DFT results

α-Mg | vdW-DF3-opt2 | B0 36 GPa [measured: bulk modulus 35.4 GPa (300 K)]
CrP4 (C2/c, no. 15) | LAK | vL 7.74 km s⁻¹ | shear wave velocity 4.80 km s⁻¹ | θD 609 K
ilmenite FeTiO3 (R-3) | PBE, under hydrostatic pressure | B0 180 GPa [measured: bulk modulus 177 GPa (high-pressure X-ray diffraction)]
antifluorite Mg2Sn (Fm-3m, no. 225) | PBE0 | elastic stiffness coefficient c33 87.3 GPa | elastic stiffness coefficient c44 38.1 GPa | elastic stiffness coefficient c66 38.1 GPa [measured: C44 36.6 GPa (300 K)]
lillianite Pb3Bi2S6 | r2SCAN+rVV10 | elastic stiffness coefficient c33 97.2 GPa | elastic stiffness coefficient c44 9.5 GPa | elastic stiffness coefficient c66 40.0 GPa
C14 YOs2 (P6_3/mmc, no. 194) | B3LYP | volume per atom 18.4 Å^3/atom
scheelite SrWO4 (I41/a), on the r2SCAN structure | B3LYP | calculated electronic band gap 6.37 eV
zinc-blende CuCl (F-43m) | vdW-DF3-opt2 | cell parameter a 5.365 angstrom [measured: a = 5.406 Å (γ, cubic, 298 K)]
MnPt (P4/mmm, no. 123) | B3LYP | heat of formation -0.88 eV atom⁻¹
scheelite CaWO4 | PBEsol (remark: the highest of several in any direction) | LO phonon frequency at Γ 885 cm⁻¹
Sc2Al (P6_3/mmc, no. 194) | HSEsol | volume per atom 20.8 Å^3/atom
hcp Gd (P63/mmc) | optB86b-vdW | spin moment at the Gd site 7.22 Bohr magnetons [measured: ordered moment 6.44 μB (single crystal, for Gd, local 4f moment by spin density integration, below saturation at unstated measurement temperature, excludes conduction electron polarization, polarized neutron diffraction)]